GGA-PBEsol run on Zr3Ge3N8 in R3, -2% biaxial strain in the (0001) plane finished: mean electron mass = 1.65 electron masses
PET-MAD-S 1.6 (machine-learned potential) run on monoclinic CN4Ta2V3 in Cm, no. 8 finished: bulk modulus = 298 GPa
GGA-PBEsol run on ScInGa2O6 in R3, +1.5% shear strain between [1-100] and [11-20] finished: mean distance to the nearest neighbour = 1.968 Å, shortest distance from In to its first shell of neighbours = 2.107 Å, longest distance from In to its first shell of neighbours = 2.258 Å
GGA-PBEsol run on Bi2CuS4, 2D sheet finished: work function = 5.72 eV
HSE06@PBE run on Pb2SSe in P4/mmm, +1% uniaxial strain along [001] finished: calculated band gap = 0.49 eV [experimental value: unstrained PbS0.5Se0.5 (alloy, Fm-3m): band gap 0.33 eV (300 K)]
revPBE run on Ge3Pb3C2 in R3m finished: volume = 23.2 Å³ per atom
rSCAN run on cubic Ga2O7Si2 in Fd-3m, no. 227, at 6 GPa finished: volume = 8.4 Å³ per atom
PET-OMat-S (machine-learned potential) run on tetragonal AlLa6Pb in P4/mmm, no. 123 finished: volume = 31.9 Å³ per atom
DFT-LDA run on monoclinic Mg3SSe5Zn3 in Cm, no. 8, +1.5% biaxial strain in the (001) plane finished: volume = 23.8 Å³ per atom
TPSS run on L10 MnGa in P4/mmm, spins ferromagnetic finished: density of states within about 0.4 eV of the Fermi level = 0.480 states/eV per atom, spin polarisation near the Fermi level = -29.74 %, largest spin moment on one atom = 2.508 μB
r2SCAN meta-GGA run on hexagonal CaGaLi in P-6m2, no. 187 finished: density of states within about 0.2 eV of the Fermi level = 0.745 states/eV per atom
GGA-PBE run on orthorhombic Au2NiPd2Pt3 in Fmm2, no. 42, +2.25% biaxial strain in the (010) plane, other dimensions held finished: net moment = 0.22 μB per atom
GGA-PBE run on cubic Al4CdCuO8 in F-43m, no. 216 finished: net moment = 0.07 μB per atom
HSE03 run on orthorhombic ordered Zr0.5Ti0.5O2 in P21212, no. 18 finished: calculated smallest direct gap = 3.963 eV [experimental value: Zr0.5Ti0.5O2 (alloy, Pbcn): band gap 3.65 eV (diffuse reflectance at room temperature)]
SevenNet-0 (machine-learned potential) run on orthorhombic Al4AsP2Sb in Pmm2, no. 25, +1.5% uniaxial strain along [001] finished: volume = 23.3 Å³ per atom
DFT-LDA run on cubic ordered Ge0.125Si0.875 in P-43m, no. 215, -1.2% biaxial strain in the (001) plane finished: energy relative to the unstrained cell = 3.167 meV/atom, mean in-plane stress, positive in tension = -2.083 GPa
GGA-PBEsol run on monoclinic O5TaV in P21/m, no. 11, +3% biaxial strain in the (010) plane, other dimensions held finished: hole mass (harmonic mean over directions) = 2.591 m_e, energy relative to the unstrained cell = 21.92 meV/atom, mean in-plane stress, positive in tension = 8.591 GPa
GGA-PBE run on tetragonal gadolinium oxytelluride in I4/mmm, no. 139, on the lattice of La2O2Te finished: largest spin moment on one atom = 6.763 μB
PBE+D3(BJ) run on w-boron nitride, +1.5% uniaxial strain along [0001], other dimensions held finished: lowest optical phonon at the zone centre (negative if imaginary) = 471.1 cm⁻¹, mean electronic relative permittivity = 4.633 [experimental value: unstrained BN (zincblende, F-43m): electronic permittivity 4.5]
GFN1-xTB (tight binding) run on wurtzite SiGe in P63mc finished: shear modulus (Hill average) = 38.04 GPa, Young's modulus (Hill average) = 97.74 GPa, energy relative to the Imm2 structure = 21.96 meV/atom
r2SCAN meta-GGA run on trigonal ordered Mg0.5Zn0.5Se in P3m1, no. 156 finished: calculated band gap = 2.24 eV
r2SCAN meta-GGA run on orthorhombic CrNaO6V2 in Cmm2, no. 35 finished: net moment = 0.50 μB per atom
SevenNet-0 (machine-learned potential) run on monoclinic Cd2Se3TeZn2 in Cm, no. 8, -1.5% biaxial strain in the (001) plane finished: energy relative to the unstrained cell = 2.178 meV/atom, mean in-plane stress, positive in tension = -0.832 GPa
HSE06@PBE run on MoSeTe, sheet, -1.2% uniaxial strain in its plane, at right angles to a shortest lattice vector finished: calculated band gap = 1.63 eV